Crystal, Symmetry, System, Functional, Remark, Result, experiment
(010) NbWO4 surface, Cmmm, 10.5 Å slab, DFT-LDA, -, electron work function 4.90 eV, -
CoAg, R-3m, "(10-10) surface, 5.5 Å film", EAM (force field), -, E_surf 1.31 J m-2, -
ScAl3O6, R3, "V_{O}⁰ defect (site 2 of 2), 40-atom supercell, elemental reference states", optB86b-vdW, doubtful: it includes the strain energy of another functional's geometry, ΔE_f 7.07 eV, -
(100) theta-Al2O3 surface, -, 17.4 Å slab, DFT (PBE), -, ionization potential 6.82 eV, -
(11-20) delta′-NbN surface, -, 4.4 Å slab, DFT (PBEsol), -, electron work function 4.05 eV, NbN (phase not stated): work function 3.92 eV
YSc5N6, C2/m, "neutral N vacancy (next to 6 Sc), 36-atom cell", r2SCAN meta-GGA, -, mean outward relaxation of the nearest neighbours around the defect 0.089 Å; greatest distance moved by any host atom 0.106 Å, -
SnGeSSe3, Cm, "2D sheet, 1-layer", PBE+D3(BJ), doubtful, ionization potential 5.93 eV, -
1T-SnSe2, P-3m1, -, HSE06@PBE, -, computed largest energy gap near the Fermi level 1.435 eV; computed E_gap (HOMO-LUMO) 1.435 eV, "band gap 1.2 eV (300 K, optical absorption)"
MgGeCS, Pmm2, -, r2SCAN meta-GGA, doubtful, reciprocal of the direction-averaged inverse hole effective mass 0.781 m_0, -
HfTiO4, I-4m2, "Ta substituting for Ti, 1 in 5", WC, -, computed largest energy gap near the Fermi level 2.589 eV; computed E_gap (HOMO-LUMO) 0.000 eV, "HfTiO4 (orthorhombic, Pbcn): optical gap 3.42 eV (film, annealed, indirect allowed transition, XPS Hf:Ti 0.38:0.62, optical absorption)"
(11-20) RuIrSi4 surface, R-3m, 7.7 Å slab, DFT-LDA, -, computed bandgap energy 0.00 eV, -
(001) InBi surface, P4/nmm, 20.1 Å slab, DFT-LDA, -, electron work function 4.60 eV, -